Calculated properties

formula & space group & case & method & result & experiment \\
\hline
cubic perovskite CsPbBr3 & - & uniaxial strain ∥ [110]: -3% & r2SCAN & density 4.647 g/cm³; mean distance to the nearest neighbour 3.181 Å; shortest distance from Br to its first shell of neighbours 2.955 Å; longest distance from Br to its first shell of neighbours 2.970 Å; mean transverse strain 1.134 % & unstrained CsPbBr3 (orthorhombic, Pnma): density = 4.86 g/cm³ \\
A15 Nb3Al & Pm-3n & - & r2SCAN & density 7.305 g/cm³; mean distance to the nearest neighbour 2.666 Å; lattice constant a 5.180 Å; mean distance from the Al site to its 12 nearest neighbours 2.896 Å & density = 7.272 g/cm³ (X-ray), a = 5.186 Å (Cr3Si type, annealed) \\
PbRuO3 & R3m & - & PBE & density 9.227 g/cm³; mean distance to the nearest neighbour 2.089 Å; lattice constant a 5.650 Å; lattice constant c 6.958 Å; mean distance from the Ru site to its 3 nearest neighbours 1.976 Å & - \\
cubic VN & - & - & PBE & density 6.186 g/cm³; mean distance to the nearest neighbour 2.058 Å; lattice constant a 4.116 Å; mean distance from the V site to its 6 nearest neighbours 2.058 Å & density = 6.13 g/cm³ (face-centred cubic), a = 4.139 Å (face centred cubic) \\
RuPtAgAl & P4/nmm & - & PBEsol & density 12.24 g/cm³; mean distance to the nearest neighbour 2.660 Å & - \\
TlPb2 & P6/mmm & - & PBE & density 10.69 g/cm³; mean distance to the nearest neighbour 3.332 Å; lattice constant a 5.693 Å; lattice constant c 3.424 Å; mean distance from the Pb site to its 11 nearest neighbours 3.540 Å & - \\
Sr2ZrPbO6 & Fm-3m & - & r2SCAN & density 6.439 g/cm³; mean distance to the nearest neighbour 2.248 Å; lattice constant a 8.376 Å; mean distance from the Pb site to its 6 nearest neighbours 2.126 Å & - \\
Y3Sc2GaN6 & P3m1 & - & PBE & density 5.510 g/cm³; mean distance to the nearest neighbour 2.321 Å; lattice constant a 3.330 Å; lattice constant c 16.02 Å; mean distance from the Ga site to its 6 nearest neighbours 2.252 Å & - \\
GaB3N3As & Pmm2 & - & PBE+D3(BJ) & density 3.707 g/cm³; mean distance to the nearest neighbour 1.566 Å; lattice constant a 2.850 Å; lattice constant b 6.722 Å; lattice constant c 5.123 Å; mean distance from the As site to its 3 nearest neighbours 1.865 Å & - \\
HfO2 & Pbca & - & PBEsol & density 8.986 g/cm³; mean distance to the nearest neighbour 2.045 Å; lattice constant a 5.511 Å; lattice constant b 9.844 Å; lattice constant c 5.736 Å; mean distance from the Hf site to its 6 nearest neighbours 2.083 Å & a = 5.06, b = 10.017, c = 5.228 Å (diffraction, on the paper's own axes); HfO2 (phase not stated): density = 10.2 g/cm³ \\
SiGeAs2O & P21 & - & r2SCAN & density 4.218 g/cm³; mean distance to the nearest neighbour 1.971 Å; lattice constant a 6.119 Å; lattice constant b 6.159 Å; lattice constant c 6.262 Å; β of the conventional cell 117.2 ° & - \\
zinc-blende GaSb & F-43m & - & PBE & density 5.291 g/cm³; mean distance to the nearest neighbour 2.692 Å; lattice constant a 6.218 Å; mean distance from the Sb site to its 4 nearest neighbours 2.692 Å & density = 5.6 g/cm³, a = 6.096 Å (cubic, 300 K) \\
MgMnO3 & I4/mcm & - & PBE & density 4.356 g/cm³; mean distance to the nearest neighbour 1.933 Å; lattice constant a 5.171 Å; lattice constant c 7.256 Å; mean distance from the Mg site to its 8 nearest neighbours 2.389 Å & - \\
NbZrTiN3 & P3m1 & - & PBEsol & density 7.228 g/cm³; mean distance to the nearest neighbour 2.170 Å; lattice constant a 3.095 Å; lattice constant c 7.588 Å & - \\
In4NPAs2 & P-42m & - & PBEsol & density 5.696 g/cm³; mean distance to the nearest neighbour 2.373 Å; lattice constant a 5.748 Å; lattice constant c 5.772 Å; mean distance from the In site to its first shell of neighbours 2.245 Å & - \\
ordered Ta0.75Nb0.25C & P-6m2 & - & r2SCAN & density 10.82 g/cm³; mean distance to the nearest neighbour 2.143 Å; lattice constant a 3.712 Å; lattice constant c 8.795 Å; mean distance from the C site to its 4 nearest neighbours 2.156 Å & - \\
Mg4CdCuO6 & P2/m & - & LDA & density 5.240 g/cm³; mean distance to the nearest neighbour 2.042 Å; lattice constant a 5.261 Å; lattice constant b 2.960 Å; lattice constant c 7.540 Å; β of the conventional cell 94.78 ° & - \\
HgInAl & F-43m & - & PBE & density 7.510 g/cm³; mean distance to the nearest neighbour 2.908 Å; lattice constant a 6.715 Å; mean distance from the Hg site to its 8 nearest neighbours 2.908 Å & - \\
Pb3GeSn2 & Imm2 & - & r2SCAN & density 7.103 g/cm³; mean distance to the nearest neighbour 2.831 Å; lattice constant a 4.627 Å; lattice constant b 4.657 Å; lattice constant c 20.22 Å; mean distance from the Pb site to its 4 nearest neighbours 2.929 Å & - \\
TiTaNbC3 & P3m1 & - & PBE & density 9.085 g/cm³; mean distance to the nearest neighbour 2.208 Å & - \\
LaYO3 & P3m1 & - & PBE & density 6.026 g/cm³; mean distance to the nearest neighbour 2.332 Å; lattice constant a 3.810 Å; lattice constant c 6.045 Å; mean distance from the Y site to its 4 nearest neighbours 2.240 Å & - \\
ZrTaCSi & R3m & - & PBE & density 8.575 g/cm³; mean distance to the nearest neighbour 2.356 Å; lattice constant a 3.226 Å; lattice constant c 20.13 Å & - \\
cubic antiperovskite Ba3NSb & Pm-3m & - & PBEsol & density 5.526 g/cm³; mean distance to the nearest neighbour 2.967 Å; lattice constant a 5.480 Å; mean distance from the Sb site to its 12 nearest neighbours 3.875 Å & - \\
InSbSeTe2 & Cm & - & PBE+D3(BJ) & density 6.505 g/cm³; mean distance to the nearest neighbour 2.865 Å; lattice constant a 19.26 Å; lattice constant b 4.178 Å; lattice constant c 7.330 Å; β of the conventional cell 98.89 ° & - \\
YScN2 & Cm & - & PBEsol & density 5.270 g/cm³; mean distance to the nearest neighbour 2.287 Å; lattice constant a 11.45 Å; lattice constant b 6.614 Å; lattice constant c 5.718 Å; β of the conventional cell 109.5 ° & - \\
GaAl2Sb3 & Imm2 & - & PBE & density 4.495 g/cm³; mean distance to the nearest neighbour 2.692 Å; lattice constant a 4.402 Å; lattice constant b 13.20 Å; lattice constant c 6.217 Å; mean distance from the Sb site to its 4 nearest neighbours 2.694 Å & - \\
GeSc2S2Te2 & I-4m2 & - & r2SCAN & density 4.530 g/cm³; mean distance to the nearest neighbour 2.720 Å; lattice constant a 5.547 Å; lattice constant c 11.48 Å; mean distance from the Sc site to its 6 nearest neighbours 2.763 Å & - \\
CO2 & P6_222 & - & PBE & density 2.960 g/cm³; mean distance to the nearest neighbour 1.396 Å; lattice constant a 4.286 Å; lattice constant c 4.655 Å; mean distance from the C site to its 4 nearest neighbours 1.396 Å & CO2 (dry ice, Pa-3): density = 1560 kg/m³ \\
TiRuSi2 & Pmn2_1 & - & PBEsol & density 6.251 g/cm³; mean distance to the nearest neighbour 2.455 Å; lattice constant a 3.829 Å; lattice constant b 5.887 Å; lattice constant c 4.834 Å; mean distance from the Ru site to its 7 nearest neighbours 2.477 Å & - \\
RbF & F-43m & - & PBE & density 2.793 g/cm³; mean distance to the nearest neighbour 2.722 Å; lattice constant a 6.287 Å; shortest distance from Rb to another atom 2.722 Å & RbF (NaCl structure, Fm-3m): density = 3.844 g/cm³ (298 K, X-ray density, X-ray diffraction) \\
Ag2PdSn & Pmmn & - & PBEsol & density 10.66 g/cm³; mean distance to the nearest neighbour 2.793 Å; lattice constant a 4.675 Å; lattice constant b 5.640 Å; lattice constant c 5.207 Å; mean distance from the Pd site to its 12 nearest neighbours 2.899 Å & - \\
elpasolite Cs2AgInCl6 & - & - & r2SCAN & density 4.004 g/cm³; mean distance to the nearest neighbour 2.793 Å; lattice constant a 10.52 Å; mean distance from the Cl site to its 2 nearest neighbours 2.629 Å & a = 10.481 Å (cubic double perovskite (elpasolite), powder XRD) \\